Calculated properties

Pb2SnSe2Te in I4/mmm was studied in DFT-LDA, where its mean atomic volume equals 29 Å³/atom.

Within SevenNet-0 (machine-learned potential), ZrGeO4 in Cmmm is found to have a mean atomic volume of 11 Å³/atom. In experiments on ZrGeO4 (I41/a), the volume is 10.41 Å³/atom (diffraction).

Within r2SCAN meta-GGA, RuSi2 in Fm-3m is found to have a mean atomic volume of 15 Å³/atom.

Within DFT (PBEsol), AgF in P6_3/mmc is found to have a mean atomic volume of 17 Å³/atom. In experiments on AgF (Fm-3m), the volume is 14.89 Å³/atom (diffraction).

Zr4Ru2N in Fd-3m was studied in DFT (PBEsol), where its mean atomic volume equals 16 Å³/atom.

Se in C2/m was studied in PBE+D3, where its mean atomic volume equals 23 Å³/atom. When Se (P21/c) is measured, the volume is 30.13 Å³/atom (diffraction).

LuTaO4 in P2/c was studied in MACE-MPA-0 (machine-learned potential), where its mean atomic volume equals 13 Å³/atom. When it is measured, the volume is 11.92 Å³/atom (diffraction).

Within DFT (PBEsol), SnSi5C6 in Cm is found to have a mean atomic volume of 11 Å³/atom.